Simulation summary

| Formula | Symmetry | System | Functional | Remark | Theoretical bandgap [eV] | lab value |
|---|---|---|---|---|---|---|
| K₂LiOCl | No. 123 | - | HSE12s | - | 3.85 | - |
| BaTeF6 | C2/m | - | DD-RSH-CAM | - | 8.67 | - |
| Pt₄Pd₃Si | No. 139 | under +1.12% shear between [110] and [001] | r2SCAN | - | 0.00 | - |
| Sc₂AsO | No. 166 | - | LAK | - | 0.00 | - |
| Cu2Bi2O2SSe | P4mm | +1.2% uniaxial strain along [001] | HSE06+D3(BJ) | - | 1.44 | unstrained BiCuOS0.5Se0.5 (alloy, P4/nmm): band gap = 0.89 eV (infrared diffuse reflectance) |
| Ge₂InSbSe₅ | No. 160 | - | LDA | - | 0.00 | - |
| AlSc₂In₂N₅ | No. 44 | - | mBEEF | - | 2.07 | - |
| CaLaCu | No. 63 | in the CaLaNi lattice | HSE06 | - | 0.00 | - |
| KRhS₂ | No. 166 | in the AgRhS₂ lattice | HSE06 | - | 0.84 | - |
| LuScB₂O₆ | No. 148 | - | r2SCAN | - | 5.05 | - |
| InGa₄P₃As₂ | No. 160 | under 1.5 GPa | HSE06 | - | 1.67 | - |
| Pt2Al3 | P-3m1 | - | optB88-vdW | - | 0.00 | - |
| Cs₃RbAu₂P₂ | No. 6 | (001) biaxial strain, ε = +1.5% | r²SCAN-L | - | 1.01 | - |
| YInGe2O7 | C2 | +2% biaxial strain in the (001) plane, other dimensions held | HSE06 | - | 4.45 | - |
| CaSnAs₂O₈ | No. 12 | in the CaSnP₂O₈ lattice | DD-RSH-CAM | - | 6.92 | - |
| Ti2WIn | P4/mmm | - | HSE06 | - | 0.00 | - |
| Ge₃Sb₂SeTe₅ | No. 160 | - | HSE03 | - | 0.00 | - |
| YGe2TaO8 | I-4m2 | - | HSE06 | - | 5.33 | - |
| wurtzite InSb | P63mc | +0.75% uniaxial strain along [0001] | r²SCAN+D4+SOC | - | 0.00 | unstrained InSb (zincblende, F-43m): band gap = 0.18 eV (298 K) |
| AlP | P42/mnm | - | RS-DDH | - | 2.60 | AlP (zinc blende, F-43m): band gap = 2.43 eV (298 K) |
| ordered MgSe₀.₂₅Te₀.₇₅ | No. 121 | +1.6% (001) biaxial strain, out-of-plane dimension fixed | HSE06 | - | 2.95 | - |
| SbGaSSe₂ | No. 160 | - | r²SCAN+D3(BJ) | - | 0.87 | - |
| InAt₃ | No. 12 | - | B1WC | - | 1.61 | - |
| NbVC | P4/nmm | - | HISS | - | 0.00 | - |
| CaAgCuSi2 | F222 | - | HSE06 | - | 0.00 | - |
| TiMo₂AlC₂ MAX phase | - | - | HSE06 | - | 0.00 | - |
| Ge2TeSe4S2 | C2 | -1% uniaxial strain along [010] | HSE06 | doubtful | 0.35 | - |
| Cd₂HgZnSe₄ | No. 8 | (001) biaxial strain, ε = +1.6% | HSE06 | - | 1.03 | - |
| CaCo₂P₂ | No. 139 | - | HSE06 | - | 0.00 | - |
| Zn3V2O8 | P-1 | - | evGW0@r²SCAN | - | 5.46 | Zn3V2O8 (Cmce): band gap = 2.96 eV (powder, UV-vis absorption edge with integrating sphere) |
| Y₃Tl₃S₃TeSe₂ | No. 8 | - | optB88-vdW | - | 1.35 | - |
| hexagonal La2O3 | P-3m1 | -1.5% uniaxial strain along [1-100] | r²SCAN+SOC | - | 4.21 | unstrained La2O3 (P-3m1): band gap = 6.0 eV |